compound	symmetry	case	method	computed band gap [eV]	observed
LaPtGe2(001) surface	#63	thickness t = 8.8 Å	DFT-PBEsol	0.00	-
Hg2Zn2SeTe3(11-20) surface	#156	thickness t = 10.9 Å	DFT-PBEsol	0.85	-
AuAl(100) surface	#62	thickness t = 9.3 Å	v2-sregTM	0.00	bulk AuAl (monoclinic B31, P21/m): band gap 0 eV (metallic, no gap)
Mg2SbAsSe6	#146	-	CAM-B3LYP	4.85	-
In5N4P	#160	-	hybrid DFT (HSE06)	0.00	-
SrTa2O6(10-11) surface	#162	thickness t = 10.4 Å	DFT (r2SCAN)	4.85	bulk SrTa2O6 (Pnma): band gap 4.4 eV (powder, diffuse-reflection absorption spectroscopy)
La6ZnIn5	Cmmm	-	hybrid DFT (HSE06)	0.00	-
LaYBi	#139	-	SOGGA	0.00	-
Na2ScSbSe2S2	#10	-	DD-r2SCANH	2.03	-
ordered In0.5Al0.5Se	#2	-	HSE12s	0.82	-
YHOSe(010) surface	#11	thickness t = 9.9 Å	DFT (r2SCAN)	2.87	-
ordered Ga0.2Al0.8Sb(100) surface	#119	thickness t = 8.7 Å	hybrid DFT (HSE06)	1.32	Ga0.2Al0.8Sb (alloy, F-43m): band gap 1.49 eV (300 K, cast ingot, p-type 8.6e17 to 2.8e18 cm-3, optical)
CaRh2B2(010) surface	#70	thickness t = 6.9 Å	DFT (LDA)	0.00	-
Ni4ZnAl3(110) surface	#123	thickness t = 8.1 Å	HSE12	0.00	-
Pt2Co3Rh5Ni6	Fmm2	-	r2SCAN+rVV10	0.00	-
ordered Hf0.25Zr0.75N(110) surface	#123	thickness t = 6.8 Å	DFT (r2SCAN)	0.00	-